With r2SCAN+rVV10, we obtain for monoclinic CaGeBr4 [C2/m] (remark: without LO-TO splitting) a highest zone-center phonon frequency of 234 cm⁻¹.
With r²SCAN, we obtain for YInO3 [P63/mmc] (on the lattice of LaInO3) (remark: without LO-TO splitting) a highest zone-center phonon frequency of 578 cm⁻¹. In experiments on unstrained YInO3 (P63cm), the highest zone-centre phonon is 611 cm⁻¹ (powder, 295 K, Raman).
Calculations on BaCuAl6 [P4/mmm] with PET-OMAD-S (machine-learned potential) (remark: without LO-TO splitting) yield a highest zone-center phonon frequency of 378 cm⁻¹.
With GGA-PBEsol, we obtain for trigonal Ba3HfZr2O9 [P-3m1] (+2.25% [0001]/[11-20] shear strain) (remark: without LO-TO splitting) a highest zone-center phonon frequency of 789 cm⁻¹.
With r²SCAN, we obtain for trigonal CsAgPbF6 [P312] (fixed CsNaPbF6 cell) (remark: without LO-TO splitting) a highest zone-center phonon frequency of 498 cm⁻¹.
Calculations on rhombohedral InAg2Sb [R-3m] with PET-OMat-S (machine-learned potential) (remark: doubtful: it relaxed to a cell whose proportions differ from the given one's by over 8%; without LO-TO splitting) yield a highest zone-center phonon frequency of 113 cm⁻¹.
Calculations on orthorhombic ordered Ag2LiIn0.5Ga0.5 [Cmmm] (fixed Ag4Zn2InGa cell) with GGA-PBEsol (remark: without LO-TO splitting) yield a highest zone-center phonon frequency of 354 cm⁻¹.
Calculations on trigonal ordered Mg0.5Zn0.5RuGa [P-3m1] with GGA-PBEsol (remark: without LO-TO splitting) yield a highest zone-center phonon frequency of 329 cm⁻¹.
Calculations on HfTi2SiC4 [P3m1] with PET-OMat-S+D3(BJ) (machine-learned potential) (remark: without LO-TO splitting) yield a highest zone-center phonon frequency of 812 cm⁻¹.
With PET-OMAD-S (machine-learned potential), we obtain for In6GaAlSb8 [R3m] (remark: without LO-TO splitting) a highest zone-center phonon frequency of 308 cm⁻¹.
Calculations on cubic NaCdIrH6 [F-43m] (at a pressure of 5 GPa) with PET-OMat-S (machine-learned potential) (remark: without LO-TO splitting) yield a highest zone-center phonon frequency of 2072 cm⁻¹.
Calculations on Sr2FeO2F2 [I4/mmm] (-2.4% uniaxial strain along [110]) with GGA-PBEsol (remark: without LO-TO splitting) yield a highest zone-center phonon frequency of 530 cm⁻¹.
With SevenNet-0 (machine-learned potential), we obtain for LaLiSTe [R-3m] (+0.75% biaxial strain in the (10-10) plane) (remark: without LO-TO splitting) a highest zone-center phonon frequency of 271 cm⁻¹.
Calculations on LaCuO2 [P63/mmc] with SevenNet-0 (machine-learned potential) (remark: without LO-TO splitting) yield a highest zone-center phonon frequency of 737 cm⁻¹. In experiments on LaCuO2 (3-layer polytype, R-3m), the highest zone-centre phonon is 652 cm⁻¹ (powder, Raman).
With r²SCAN, we obtain for tetragonal LiAlI4 [I-4] (remark: without LO-TO splitting) a highest zone-center phonon frequency of 335 cm⁻¹.
Calculations on Ni3Sn [P63/mmc] (+1.6% biaxial strain in the (0001) plane) with PET-OMAD-S (machine-learned potential) (remark: without LO-TO splitting) yield a highest zone-center phonon frequency of 274 cm⁻¹.